Calculated properties

With AM05, we obtain for rhombohedral bismuth ferrite in R3c, rhombohedral (-2% biaxial strain in the (10-10) plane) a largest spin moment on one atom of 3.611 μB. Experimentally, BiFeO3 (R3c) has an ordered moment of 3.9 μB (for Fe, give or take 0.2, including the spin that spreads onto neighbouring oxygen, at 5 K, by inelastic neutron scattering, on a single crystal).
With rMS-RPBEl, we obtain for the iron bismuth oxide Fe2Bi2O7 in C2/m, monoclinic a largest spin moment on one atom of 2.460 μB.
Calculations on BaCrO6SrTa in F-43m, cubic (at 2 GPa) with mTASK (remark: not the ground state) yield a largest spin moment on one atom of 3.020 μB.
Calculations on the cobalt lead iodide CoPb2I6 in C2/m, monoclinic with PBEsol+SOC yield a largest spin moment on one atom of 2.327 μB and a largest orbital moment on one atom, in size of 0.267 μB.
Calculations on FI3Na2V in Immm, orthorhombic with HSEsol yield a largest spin moment on one atom of 2.345 μB.
With GGA-PBEsol, we obtain for AsBaCoO6 in P312, trigonal (on the lattice of BaRhAsO6) a largest spin moment on one atom of 1.239 μB.
Calculations on C5CuFeN6O in I4mm, tetragonal (+1.2% biaxial strain in the (001) plane) with PBEsol+U yield a largest spin moment on one atom of 0.754 μB.
Calculations on the lithium rhenium chloride Li2ReCl6 in R-3, rhombohedral with HISS yield a largest spin moment on one atom of 2.215 μB.